Computed values

| crystal | symmetry | method | volume per atom [Å³ per atom] | lab value |
|---|---|---|---|---|
| L12 YIn3 | - | PET-MAD-S 1.6 (machine-learned potential) | 25 | volume 24.33 Å³/atom (diffraction) |
| Mg2CdSe2S | Cmc21, No. 36 | r2SCAN meta-GGA | 26 | - |
| AlInGa2Zn2O8 | C2/m, No. 12 | PBE+U | 11 | - |
| MgZn2Si2GeP6 | Cm | SevenNet-l3i5 (machine-learned potential) | 21 | - |